CuAuCdO (P4/nmm, no. 129) / r2SCAN / ΔHf -0.6 eV per atom
Ag₂Cu₂O₂(SeO₃) (P-1, no. 2) / r2SCAN+rVV10 / ΔHf -0.6 eV per atom
NbCrP₃ (P4/nmm, no. 129) / r2SCAN+rVV10 / ΔHf -0.5 eV per atom
HgSnAs₂ (R-3m, no. 166) / r2SCAN+rVV10 / ΔHf 0.1 eV per atom
SrC₂ (P2, no. 3) / r2SCAN / ΔHf -0.1 eV per atom [experimental value: SrC2 (I4/mmm): formation enthalpy = -18 kcal/mol, or -0.26 eV/atom (298 K)]
CuPt₂ScO₆ (Pm, no. 6) / r2SCAN / ΔHf -1.4 eV per atom
spessartine (Mn₃Al₂Si₃O₁₂) / r2SCAN+U / ΔHf -2.9 eV per atom [experimental value: formation enthalpy = -5695 kJ/mol (polycrystal)]
Te₂S₅ (P-1, no. 2) / r2SCAN+rVV10 / ΔHf 0.1 eV per atom
VCrB₂ (Amm2, no. 38) / r2SCAN / ΔHf -0.7 eV per atom
GeTa2Te6 (C2/m), no spin / r2SCAN+rVV10 / ΔHf -0.3 eV per atom
V5Ru2Pt3 (P2/m) / r2SCAN / ΔHf -0.5 eV per atom
ScMn₂GaGe (I4mm, no. 107) / r2SCAN / ΔHf -0.4 eV per atom